Computed values

formula	space group	system	method	remark	result	observed
In2B3N5	No. 119	at a pressure of 8 GPa	r²SCAN	doubtful	hole mass (harmonic mean over directions) 0.526 m_e	-
Mg2FeCu3	No. 166	-	EAM (force field)	not the ground state	volume 15.3 Å³ per atom	-
PtHg4Cu3	No. 47	-	PET-OMAD-S (machine-learned potential)	without LO-TO splitting	top optical phonon 158 cm⁻¹	-
Pu2O2Te	P-3m1	-	r²SCAN	-	energy of formation -2.91 eV per atom	-
Cs2SrSnGeTe4	No. 8	keeping the Cs2SrSnGeSe4 lattice	mBJ	-	hole mass (harmonic mean over directions) 0.500 m_e	-
Bi2S2Te	No. 160	-	rev-vdW-DF2	-	lattice constant a 4.154 Å; lattice constant c 28.72 Å; density 7.079 g/cm³; mean distance to the nearest neighbour 2.917 Å	-
Ti4GeC2P	No. 187	+0.5% [11-20] uniaxial strain	PBEsol	-	volume 12.7 Å³ per atom	-
HfSTe	Aem2	-	rev-vdW-DF2	-	volume 26.6 Å³ per atom	-
LaRuIrAsP	C222	-	PET-OMat-S (machine-learned potential)	-	energy of formation -0.87 eV per atom	-
silicon	No. 136	-	HSE06+BSE	-	median energy of the optical transitions 4.167 eV	-
MnPtPdCu	F-43m	-	HSE06	not the ground state	volume 14.4 Å³ per atom	-
Ca3WO6	P21/c	-	r²SCAN	-	volume 13.0 Å³ per atom	volume = 12.91 Å³/atom (diffraction)